crystal  space group  theory  volume per atom [Å3/atom]  experimental value
AlPO₄ (aluminum phosphate)  I4̄  SevenNet-l3i5 (machine-learned potential)  16  volume = 12.94 Å³/atom (diffraction)
AgLi  P4/mmm  DFT (r2SCAN)  16  AgLi (Pm-3m): volume = 15.90 Å³/atom (diffraction)